Computed values

DFT-PBEsol run on rock-salt NaCl (space group Fm-3m), (001) surface, 5.6 Å film finished: calculated minimum direct band gap = 5.070 eV [measured: bulk NaCl (Fm-3m): band gap = 8.81 eV]
DFT-PBE run on orthorhombic ZrGeTe4 (space group Cmc21, #36) finished: cell volume per atom = 32.0 A^3/atom [measured: volume = 29.04 Å³/atom (150 K, diffraction)]
PBE+D3(BJ) run on monoclinic SnTaS4 (space group P2/m, #10), nanosheet, 1L finished: density of states within about 0.2 eV of the Fermi energy = 0.414 states/eV per atom
DFT (LDA) run on orthorhombic Ta2GeTe (space group Imm2, #44), (010) face, t_film = 7.2 Å finished: work function = 4.57 eV